{"formula": "tetragonal CaNi2As2", "sg": "No. 129", "case": "(001) plane strained biaxially by -4.5%", "xc": "DFT (r2SCAN)", "unit-cell edge length a [angstrom]": 3.936, "c-axis lattice parameter [angstrom]": 10.00, "ρ_calc [g/cc]": 6.587, "avg. NN distance rNN [angstrom]": 2.491, "shortest Ni–neighbor distance in the first coordination shell [angstrom]": 2.357, "longest center-to-vertex distance in the Ni coordination polyhedron [angstrom]": 2.384}
{"formula": "tetragonal Ti2CoNi", "sg": "No. 139", "xc": "DFT (PBEsol)", "computed band-gap energy [eV]": 0.00}
{"formula": "LaCuGa3", "sg": "I4mm", "case": "-1% uniaxial strain along [110]", "xc": "DFT (r2SCAN)", "unit-cell edge length a [angstrom]": 4.263, "c-axis lattice parameter [angstrom]": 10.44, "ρ_calc [g/cc]": 7.205, "avg. NN distance rNN [angstrom]": 2.580, "shortest Ga–neighbor distance in the first coordination shell [angstrom]": 2.415, "longest center-to-vertex distance in the Ga coordination polyhedron [angstrom]": 2.662, "measured": "unstrained LaCuGa3 (I4mm): a = 4.284, c = 10.448 Å (293 K, diffraction)"}
{"formula": "orthorhombic Cu2SnS3 (dicopper tin trisulfide)", "sg": "No. 71", "xc": "DFT (r2SCAN)", "enthalpy of formation [eV/atom]": -0.27, "measured": "Cu2SnS3 (Cc): formation enthalpy -0.4557 eV/atom (powder, measured enthalpy of 2CuS + SnS reaction)"}
{"formula": "monoclinic W5Te8", "sg": "No. 12", "case": "+1.5% uniaxial deformation along [001]", "xc": "optB88-vdW", "average DOS within approximately ±0.4 eV of the Fermi level [states/eV per atom]": 0.601}
{"formula": "tetragonal Na2InGaTe4", "sg": "No. 121", "xc": "DFT (PBEsol)", "harmonic mean of the directional hole effective masses [m0]": 0.891, "c11 [GPa]": 30.22, "c12 [GPa]": 27.84, "c13 [GPa]": 18.88, "c33 [GPa]": 42.39}
{"formula": "rhombohedral Ba2LaRuO6", "sg": "No. 148", "xc": "vdW-DF-cx", "net magnetization [μB/atom]": 0.30}
{"formula": "tetragonal HfCo2Ni2In3", "sg": "No. 115", "xc": "MACE-MPA-0 (machine-learned potential)", "c44 [GPa]": 73.74, "Poisson's ratio from the Hill-averaged bulk and shear moduli": 0.330, "polycrystalline longitudinal sound velocity [km s⁻¹]": 4.433, "transverse acoustic velocity vT in polycrystalline form [km s⁻¹]": 2.233, "Debye temperature from elastic wave velocities [K]": 299.5}
{"formula": "hexagonal TaMo2", "sg": "No. 194", "case": "constrained to the TaCr2 lattice", "xc": "vdW-DF3-opt1", "computed band-gap energy [eV]": 0.00}
{"formula": "tetragonal Zr2PdAu3", "sg": "No. 99", "xc": "DFT (r2SCAN)", "average DOS within approximately ±0.2 eV of the Fermi level [states/eV per atom]": 0.382}
{"formula": "monoclinic Mn2Pd2Ni3", "sg": "No. 12", "xc": "vdW-DF", "computed band-gap energy [eV]": 0.00}
{"formula": "wurtzite indium monoantimonide", "case": "-2.4% uniaxial deformation along [0001]", "xc": "MS-PBEl", "V/N [Å³ per atom]": 35.1, "measured": "unstrained InSb (F-43m): volume 33.85 Å³/atom (diffraction)"}
{"formula": "monoclinic PbTeS4", "sg": "No. 10", "xc": "RPA@r2SCAN", "enthalpy of formation [eV/atom]": -0.03}
{"formula": "trigonal Rh5Mn", "sg": "No. 164", "xc": "DFT (r2SCAN)", "average DOS within approximately ±0.2 eV of the Fermi level [states/eV per atom]": 1.122, "spin polarisation of the electronic states near the Fermi level [%]": 6.84, "maximum site-projected spin moment [μ_B]": 3.381}
{"formula": "orthorhombic Ti6Nb3FeRu2", "sg": "No. 65", "case": "-4.5% axial strain along [100] at fixed cross-section", "xc": "DFT (r2SCAN)", "avg. NN distance rNN [angstrom]": 2.606, "shortest Ru–neighbor distance in the first coordination shell [angstrom]": 2.549, "longest center-to-vertex distance in the Ru coordination polyhedron [angstrom]": 2.660}
{"formula": "hexagonal TaCrGe", "sg": "No. 189", "xc": "PET-OMat-S (machine-learned potential)", "enthalpy of formation [eV/atom]": -0.24}
{"formula": "orthorhombic BaZn2O3", "sg": "No. 71", "case": "constrained to the SrZn2O3 lattice", "xc": "hybrid DFT (HSE06)", "computed minimum direct band gap [eV]": 3.855}
{"formula": "tetragonal V2Cr3", "sg": "No. 139", "xc": "DFT-LDA", "average DOS within approximately ±0.2 eV of the Fermi level [states/eV per atom]": 0.648}
{"formula": "tetragonal ZrNi8", "sg": "No. 139", "case": "alternating spin-up and spin-down (001) planes", "xc": "DFT (r2SCAN)", "unit-cell edge length a [angstrom]": 7.598, "c-axis lattice parameter [angstrom]": 3.589, "ρ_calc [g/cc]": 8.989, "avg. NN distance rNN [angstrom]": 2.440}
{"formula": "Cd2SnSSe2", "sg": "P-3m1", "case": "on the lattice of Pb2SnSSe2", "xc": "hybrid DFT (HSE06)", "computed minimum direct band gap [eV]": 1.046}
{"formula": "CO2", "sg": "Cmce", "xc": "rev-vdW-DF2", "V/N [Å³ per atom]": 14.3, "measured": "CO2 (Pa-3): volume 14.82 Å³/atom (150 K, diffraction)"}
{"formula": "orthorhombic Ba2Mg6Si2Ge", "sg": "No. 38", "xc": "HSEsol", "average DOS within approximately ±0.4 eV of the Fermi level [states/eV per atom]": 0.312}
{"formula": "cubic Pd2CuSn", "sg": "No. 225", "xc": "BEEF-vdW", "average DOS within approximately ±0.2 eV of the Fermi level [states/eV per atom]": 0.406, "mean Fermi speed [10⁵ m/s]": 8.755}
{"formula": "tetragonal NaCdPS4", "sg": "No. 82", "xc": "DFT-LDA", "remark": "doubtful: it includes the strain energy of another functional's geometry", "enthalpy of formation [eV/atom]": -0.62}
{"formula": "monoclinic SnSi6C3Ge4", "sg": "No. 8", "xc": "PET-OMat-S (machine-learned potential)", "wavenumber of the lowest-lying optical phonon at the Brillouin zone centre (negative if imaginary) [cm-1]": 45.57}
{"formula": "cubic CaLi", "sg": "No. 221", "xc": "hybrid DFT (HSE06)", "computed band-gap energy [eV]": 0.00}
{"formula": "orthorhombic Ir2PtNi", "sg": "No. 63", "xc": "DFT (PBEsol)", "remark": "doubtful: the average over energy may be far from the value at the Fermi level itself, and can even change the other way", "average DOS within approximately ±0.2 eV of the Fermi level [states/eV per atom]": 1.370}
{"formula": "Sc2Se", "sg": "P-3m1", "xc": "rev-vdW-DF2", "V/N [Å³ per atom]": 22.2}
{"formula": "orthorhombic Br3F", "sg": "No. 36", "case": "external pressure of 4 GPa", "xc": "GLLB-SC", "harmonic mean of the directional hole effective masses [m0]": 1.707}
{"formula": "rhombohedral GaAl3BP5", "sg": "No. 160", "case": "(10-10) plane strained biaxially by -1%", "xc": "DFT (PBEsol)", "computed minimum direct band gap [eV]": 0.904}
{"formula": "WP2", "sg": "C2/m", "case": "+2.25% shear strain between [010] and [100]", "xc": "TM", "average DOS within approximately ±0.2 eV of the Fermi level [states/eV per atom]": 0.293}
{"formula": "L12 uranium trialuminide", "case": "+1.5% uniaxial deformation along [001]", "xc": "DFT (r2SCAN)", "remark": "not the ground state", "average DOS within approximately ±0.2 eV of the Fermi level [states/eV per atom]": 0.654, "spin polarisation of the electronic states near the Fermi level [%]": 39.02, "maximum site-projected spin moment [μ_B]": 2.237, "strain energy [meV per atom]": 2.006, "tension-positive uniaxial stress [GPa]": 2.208}